First-principles data

Formula & Space group & System & Method & Remark & Result & experiment \\
\hline
ordered Mg$_{0.5}$Zn$_{0.5}$Se & P$\bar{4}$m2 & P = 4 GPa & PBEsol+D3(BJ) & - & theoretical bandgap 2.10 eV & - \\
Hf$_3$MgN$_4$ & Pm$\bar{3}$m & +1.2% [001]/[110] shear strain & HSE & - & density of states within about 0.2 eV of the Fermi energy 0.128 states/eV per atom; E(ε) − E(0) 0.901 meV atom⁻¹; shear stress τ 2.131 GPa & - \\
Hf$_3$S$_3$Se$_2$Te & R3 & - & SCAN+rVV10 & - & theoretical bandgap 0.63 eV & - \\
Ca2RhNiGe2 & P-4m2 & - & GGA-PBEsol & - & ρ$_{0λ}$ within the basal plane 11.37 10⁻¹⁶ Ω m²; ρ × λ parallel to the c axis 18.68 10⁻¹⁶ Ω m²; ν (Hill average) 0.345; polycrystalline longitudinal sound velocity 4.046 km s⁻¹ & - \\
FeSi2 & Fm-3m & -0.5% biaxial strain in the (111) plane & HSEsol & - & lowest zone-centre optic mode frequency (negative when imaginary) 291.2 1/cm & - \\
Y2AgSi & Fm-3m & - & HSE & - & E$_f$ -0.51 eV atom⁻¹ & - \\
o-HfO$_2$ & Pca2$_1$ & +1% uniaxial deformation along [100] & PET-OMAD-S (machine-learned potential) & - & volume 11.0 A^3/atom & unstrained HfO2 (P21/c): volume 11.53 Å³/atom (diffraction) \\
TlPF6 & R-3m & -0.8% biaxial strain in the (0001) plane & r²SCAN & doubtful: two programs disagree under PBEsol & volume 14.6 A^3/atom & unstrained TlPF6 (Pa-3): volume 15.64 Å³/atom (diffraction) \\
AgCu$_3$Cs$_4$ & Pmm2 & (001) in-plane biaxial strain of +2% & GGA-PBEsol & - & volume 37.9 A^3/atom & - \\
Zr3Mg & Pmmm & - & GGA-PBEsol & - & volume 21.8 A^3/atom & - \\
AuGeAs & R3m & - & GGA-PBEsol & without LO-TO splitting & highest-frequency Γ mode without LO–TO splitting 327 1/cm & - \\
Hf4AsN2S & P-6m2 & - & PET-OMat-S (machine-learned potential) & - & E$_f$ -1.43 eV atom⁻¹ & - \\
In$_5$P$_2$Bi$_3$ & I$\bar{4}$m2 & - & MACE-MPA-0 (machine-learned potential) & - & K$_0$ 41 GPa & - \\
ordered Mg$_{0.5}$Hg$_{0.5}$S$_{0.75}$Se$_{0.25}$ & R3m & (11$\bar{2}$0) plane strained biaxially by -3%, remaining dimensions unchanged & HSE & without LO-TO splitting & highest-frequency Γ mode without LO–TO splitting 388 1/cm & - \\
ThLi$_2$K$_2$O$_4$ & C2/m & (001) in-plane biaxial strain of -0.75% & M08-SO & - & theoretical bandgap 6.74 eV & - \\
VNb$_5$C$_6$ & P$\bar{3}$m1 & - & r²SCAN & - & crystallographic density D$_x$ 7.473 g/cm3; avg. NN distance r$_{NN}$ 2.207 Å; cell parameter a 3.138 Å; lattice parameter c 15.31 Å; average distance from the Nb site to its 6 nearest neighbors 2.231 Å & - \\